Computed values

[HSE06@PBE] Sn3PtS6Se2 (Cm, No. 8): calculated smallest direct gap = 1.412 eV
[LDA] W2Pt (Fm-3m, No. 225): formation energy = 0.91 eV/atom
[PBEsol] NaCaP (P-62m, No. 189): elastic constant C13 = 22.75 GPa, elastic constant C33 = 99.60 GPa, elastic constant C44 = 34.75 GPa, Poisson's ratio (Hill average) = 0.206, longitudinal speed of sound in a polycrystal = 6.191 km/s, transverse speed of sound in a polycrystal = 3.767 km/s
[r2SCAN+rVV10] InBP2 (P-4m2, No. 115): volume = 17.7 Å³/atom
[Stillinger-Weber (force field)] ordered HgS0.5Se0.5 (R3m, No. 160), lattice fixed to that of Cd2SSe: lowest optical phonon at the zone centre (negative if imaginary) = 49.93 cm⁻¹
[PET-MAD-S 1.6 (machine-learned potential)] WS2, two-dimensional (2D) nanosheet: mean in-plane Young's modulus of the sheet = 139.9 N/m
[PBE] SmCoNi3C (P6/mmm, No. 191): lattice constant a = 5.057 Å, lattice constant c = 6.798 Å
[AM05] CrNbC2 (R-3m, No. 166): density of states within about 0.2 eV of the Fermi level = 0.620 states/eV per atom, mean Fermi velocity = 3.296 10⁵ m/s, spin polarisation near the Fermi level = 34.70 %, largest spin moment on one atom = 1.578 μB
[PBEsol] CsCl-type CsBr (Pm-3m): calculated band gap = 4.43 eV; vs experiment: band gap = 7.3 eV
[PET-OMat-S (machine-learned potential)] Si2CGe (P-4m2, No. 115), (001)-plane biaxial strain: +1%: volume = 15.5 Å³/atom
[rVV10] AlB3N4 (P-6m2, No. 187): lattice constant a = 2.713 Å, lattice constant c = 13.76 Å, density = 2.185 g/cm³, mean distance to the nearest neighbour = 1.567 Å
[HSE06] HfSSe, two-dimensional (2D) nanosheet, uniaxial Δa/a0 = +1.6%, with a the shortest lattice vector: ionization energy = 6.34 eV
[HSE06@PBE] chalcopyrite MgSiAs2 (I-42d, No. 122): calculated band gap = 1.85 eV; vs experiment: band gap = 1.83 eV
[PET-OMat-S (machine-learned potential)] Ba2FeNbO6 (P4/mmm, No. 123): elastic constant C44 = 92.73 GPa
[vdW-DF-C09] InB7P8 (Imm2, No. 44): density of states within about 0.4 eV of the Fermi level = 0.053 states/eV per atom
[TASK] MnZnOS (P3m1, No. 156), -1.5% uniaxial strain parallel to [0001]: net magnetic moment = 1.25 μB/atom
[r2SCAN] InSbTe3, two-dimensional (2D) nanosheet, in-plane strain: +1.5%, biaxial: calculated band gap = 0.00 eV
[rSCAN] wurtzite GaAs: volume = 22.8 Å³/atom; vs experiment: GaAs (F-43m): volume = 22.59 Å³/atom (diffraction)
[PBEsol] TaMoS3Se (P3m1), +0.8% biaxial strain in the (0001) plane: density of states within about 0.2 eV of the Fermi level = 0.417 states/eV per atom
[r2SCAN+D3(BJ)] β-BiI (C2/m), -0.5% biaxial strain in the (100) plane: volume = 40.6 Å³/atom; vs experiment: unstrained BiI (C2/m): volume = 39.78 Å³/atom (diffraction)
[PBEsol] CuAu-ordered AgInSe2 (P-4m2), +3% biaxial strain in the (110) plane: strain normal to the (110) plane = -4.729 %
[PET-OMAD-S (machine-learned potential)] ordered HgTe0.25Se0.75 (P-43m, No. 215) (remark: without LO-TO splitting): highest zone-center phonon frequency = 161 cm-1
[PBEsol] In2BSb3 (Imm2), +2.4% uniaxial strain along [001], other dimensions held: density of states within about 0.2 eV of the Fermi level = 0.087 states/eV per atom, energy relative to the unstrained cell = 4.210 meV/atom, uniaxial stress, positive in tension = 2.007 GPa
[rSCAN] ScLa2InO6 (R3) (remark: doubtful): hole mass (harmonic mean over directions) = 1.552 m_e